Within PBEsol, Al2 As3 In2 N1 in Pmm2, No. 25 (+2% uniaxial strain along [001]) is found to have an average volume per atom of 22 Å³/atom. Bi1 In1 Te3 in R3m, No. 160 was studied in HSE06+D3, where its average volume per atom equals 33 Å³/atom. Within PBEsol, Au1 Ga1 Sr2 in Amm2, No. 38 is found to have an average volume per atom of 29 Å³/atom. galena (lead sulphide) (+0.5% biaxial strain in the (110) plane) was studied in PET-MAD-S 1.6 (machine-learned potential), where its average volume per atom equals 27 Å³/atom. Measurements on unstrained PbS (Fm-3m) find a volume of 26.06 Å³/atom (250 K, diffraction). Cr1 Pd6 Rh1 in P4/mmm, No. 123 (-2% biaxial strain in the (110) plane) was studied in MACE-MPA-0 (machine-learned potential), where its average volume per atom equals 15 Å³/atom. Xe in Im-3m was studied in rVV10, where its average volume per atom equals 56 Å³/atom. Cr2 V5 Zr1 in I4/mmm, No. 139 was studied in r²SCAN, where its average volume per atom equals 14 Å³/atom. barium monoaluminate in P6_322, No. 182 (+1.2% uniaxial strain along [0001]) was studied in MS2, where its average volume per atom equals 15 Å³/atom. Experiment gives unstrained BaAl2O4 (P6322) a volume of 14.88 Å³/atom (diffraction). In1 K1 Se2 in I-42d, No. 122 was studied in TM, where its average volume per atom equals 31 Å³/atom. Experimentally, In1 K1 Se2 (C2/c) has a volume of 31.17 Å³/atom (diffraction). Within SevenNet-l3i5 (machine-learned potential), Ni1 O3 Zn2 in P-3m1, No. 164 is found to have an average volume per atom of 10 Å³/atom. As2 Ba3 Bi1 Na3 in P-62m, No. 189 (at 3 GPa) was studied in MACE-MPA-0+D3(BJ) (machine-learned potential), where its average volume per atom equals 29 Å³/atom. N1 Nb1 Ti1 in P4/nmm, No. 129 was studied in HSE06, where its average volume per atom equals 13 Å³/atom. Au1 C2 Cr4 Ge1 in P-6m2, No. 187 was studied in HISS, where its average volume per atom equals 11 Å³/atom. Within PBEsol, RbSnTe2 in I4/mcm is found to have an average volume per atom of 35 Å³/atom. Within MS-B86bl, Pd2 Si2 Sr1 in P4/nmm, No. 129 is found to have an average volume per atom of 19 Å³/atom. Within HSE06, rock-salt InP in Fm-3m (+0.8% uniaxial strain along [110]) is found to have an average volume per atom of 21 Å³/atom. In experiments on unstrained InP (F-43m), the volume is 25.41 Å³/atom (diffraction). AgSbS16F6 in C2/c (at 1 GPa) was studied in HSE06+D3(BJ), where its average volume per atom equals 20 Å³/atom. When AgSbS16F6 (C2/c) at ambient pressure is measured, the volume is 21.92 Å³/atom (diffraction). Within vdW-DF3-opt2, Cu1 Sc2 Ti1 in P4/mmm, No. 123 is found to have an average volume per atom of 18 Å³/atom. Co6 Nb1 Si4 in P-6m2, No. 187 was studied in PET-OMat-S (machine-learned potential), where its average volume per atom equals 12 Å³/atom. Mg1 O6 Sc2 Sn1 in R3, No. 146 was studied in rigid-ion Morse (force field), where its average volume per atom equals 12 Å³/atom. Within PET-OMat-S (machine-learned potential), Ge5 Nb2 Si1 Ta1 in C2, No. 5 (+1.2% biaxial strain in the (001) plane) is found to have an average volume per atom of 16 Å³/atom. O6 Ru1 Sc1 Sr2 in P4/mmm, No. 123 was studied in r²SCAN, where its average volume per atom equals 13 Å³/atom. Within r²SCAN, In5N2As2Sb in R3m (-2% uniaxial strain along [0001]) is found to have an average volume per atom of 24 Å³/atom. Within SevenNet-0 (machine-learned potential), As2 Ba1 Cd1 Cs2 in Pccm, No. 49 is found to have an average volume per atom of 40 Å³/atom. Within PET-MAD-S 1.6+D3(BJ) (machine-learned potential), F3 In2 Sb3 Sc2 in C2, No. 5 is found to have an average volume per atom of 25 Å³/atom. Within HSE03, WC-type tantalum mononitride is found to have an average volume per atom of 11 Å³/atom. In experiments on it, the volume is 10.78 Å³/atom (diffraction). Within r²SCAN, CaTl2Bi2 in Cmcm (remark: doubtful: it relaxed to a cell whose proportions differ from the given one's by over 8%) is found to have an average volume per atom of 32 Å³/atom. Within rVV10, C8H8N18O8 in P-1, No. 2 (+2% biaxial strain in the (001) plane) is found to have an average volume per atom of 10 Å³/atom. When unstrained C8H8N18O8 (P-1) is measured, the volume is 10.31 Å³/atom (85 K, diffraction). Within r²SCAN, Al5 As4 Ga1 Sb2 in P3m1, No. 156 is found to have an average volume per atom of 25 Å³/atom. C10H10Cl2CdN6O2 in P-1 (+1.2% biaxial strain in the (001) plane) was studied in HSE06+D3, where its average volume per atom equals 11 Å³/atom. Co3 Ti5 in P4/mmm, No. 123 (at 12 GPa) was studied in PET-OMat-S (machine-learned potential), where its average volume per atom equals 13 Å³/atom. Co3 Ni1 in P6_3/mmc, No. 194 (at 8 GPa) was studied in PBEsol, where its average volume per atom equals 10 Å³/atom.